First-principles data

According to OFR2, GaPdRh2 in I4/mmm, no. 139 has a calculated E_gap of 0.0 eV.
At the HSE06+D3 level, Au2N2C2SO in Pm, no. 6 (under biaxial strain of +2% in the (001) plane) shows a calculated E_gap of 3.0 eV.
At the HSE06 level, ordered AlAs0.2Sb0.8 in R3m, no. 160 (at 0.5 GPa) shows a calculated E_gap of 1.1 eV.
According to HSE06, CaCdAl8O14 in C2 has a calculated E_gap of 5.2 eV.
According to MGGAC, MgSc2GeO6 in R3 has a calculated E_gap of 5.5 eV.
At the MS-PBEl level, ordered In0.5Al0.5P in I-42d, no. 122 shows a calculated E_gap of 2.1 eV. Experimentally, In0.5Al0.5P (zincblende random alloy, F-43m) has a smallest direct gap of 2.6 eV (film, low-temperature optical absorption).
According to HISS+SOC, LiAuCaGe2 in I-4m2, no. 119 has a calculated E_gap of 0.0 eV.
At the PBE0 level, HfCdAg2Se2Te2 in Fmm2, no. 42 shows a calculated E_gap of 2.1 eV.
According to evGW@r²SCAN, Zn2MgPBr3 in Pm, no. 6 has a calculated E_gap of 4.0 eV.
According to DD-PBE0, YAl2GaN4 in Pmm2 has a calculated E_gap of 3.3 eV.
According to HISS+SOC, TiAuAgCs2S4 in C222, no. 21 (at 1.5 GPa) has a calculated E_gap of 2.3 eV.
At the HSEsol level, Al4N3P in Pmm2, no. 25 shows a calculated E_gap of 0.0 eV.
According to DD-r²SCANH, ordered PtSe0.5S0.5 in Fmmm, no. 69 (uniaxial [100] strain of -0.75%) has a calculated E_gap of 1.0 eV.
At the HSE06 level, Ge2BiGaSe5 in Cm, no. 8 shows a calculated E_gap of 1.2 eV.
At the LDA level, FeMn5 in Cmmm, no. 65 shows a calculated E_gap of 0.0 eV.
At the r2SCAN level, AgYOSe in R-3m, no. 166 shows a calculated E_gap of 1.1 eV.
According to TASK, TiGeO4 in I4_1/a, no. 88 (lattice fixed to that of HfGeO4) has a calculated E_gap of 2.9 eV.
At the HSE06 level, Ga3PAs2 in P3m1, no. 156 (uniaxial [0001] strain of +1.5%, laterally clamped) shows a calculated E_gap of 1.6 eV.
At the r²SCAN+rVV10 level, CaScPt2Ga2 in P-3m1 shows a calculated E_gap of 0.0 eV.
According to r²SCAN+D4, Zn2CdTe3 in P3m1, no. 156 has a calculated E_gap of 1.3 eV.
At the B1WC level, TlKSe3 in Cmc2_1, no. 36 shows a calculated E_gap of 1.1 eV.
At the optB88-vdW level, Sn2Pb3MgS6 in P3m1, no. 156 (remark: doubtful: the gap is so narrow that the bands may be crossed or inverted) shows a calculated E_gap of 0.1 eV.
At the HSE06 level, ordered Cs0.5Rb0.5Li2As in Pmm2, no. 25 shows a calculated E_gap of 1.2 eV.
At the HSE06 level, ordered Mg0.4Cd0.6Se in I-4m2, no. 119 (under biaxial strain of +1% in the (001) plane) shows a calculated E_gap of 2.2 eV.